Task: estimate the PBE+D3(BJ) result for Cd$_{4}$Te$_{3}$Se (space group P$\bar{4}$3m, No. 215) (-3% biaxial strain in the (111) plane).
Answer: lowest zone-center optical phonon frequency (negative if imaginary) 18.47 cm⁻¹

Task: estimate the MACE-MPA-0 (machine-learned potential) result for CuPt-ordered In$_{2}$PAs.
Answer: V/N 28.1 Å^3/atom

Q: What does r2SCAN+D3(BJ) give for In$_{3}$SrNaP$_{4}$ (space group P$\bar{4}$3m, No. 215)?
A: The theoretical minimum vertical band gap is 0.716 eV.

Task: estimate the GGA-PBE result for Ti$_{3}$HfLa$_{4}$O$_{14}$ (space group R$\bar{3}$m, No. 166) (-1.2% biaxial strain in the (0001) plane) (remark: doubtful).
Answer: electron effective mass 1.17 m_e

Task: estimate the PET-OMat-S (machine-learned potential) result for GaInAs$_{2}$ (space group P3m1, No. 156).
Answer: lowest zone-center optical phonon frequency (negative if imaginary) 43.17 cm⁻¹

Task: estimate the GGA-PBEsol result for LiKO$_{2}$ (space group P6$_{3}$/mmc, No. 194).
Answer: electron effective mass 0.87 m_e

Q: What does r²SCAN give for W$_{2}$Ta$_{3}$C$_{5}$ (space group R$\bar{3}$m, No. 166) (+3% biaxial strain in the (0001) plane, other dimensions held) (remark: doubtful)?
A: The DOS near E$_{F}$ (about ±0.2 eV) is 0.365 states/eV per atom.

Task: estimate the HSE06@PBE result for Be$_{4}$TeO$_{7}$ (space group F$\bar{4}$3m, No. 216) (-1.5% biaxial strain in the (111) plane).
Answer: theoretical electronic band gap 3.46 eV

Experimentally, Al3GaO6 (alloy, R-3c) has a band gap of 7.88 eV (film, XPS energy-loss onset).
Q: What does HSE06@PBE give for Al$_{3}$GaO$_{6}$ (space group R$\bar{3}$, No. 148) (+2% biaxial strain in the (0001) plane)?
A: The theoretical minimum vertical band gap is 6.263 eV.

Task: estimate the PBE+D3(BJ) result for Cd2SbCl (space group R3m).
Answer: bulk modulus B 26 GPa

Q: What does LDA give for Ga$_{4}$N$_{2}$PAs (space group P3m1, No. 156) (+0.75% uniaxial strain along [0001])?
A: The V/N is 15.8 Å^3/atom.

Task: estimate the PET-OMat-S (machine-learned potential) result for ZrPbO$_{2}$Se (space group P4/mmm, No. 123) (at 7.5 GPa).
Answer: lowest zone-center optical phonon frequency (negative if imaginary) -201.9 cm⁻¹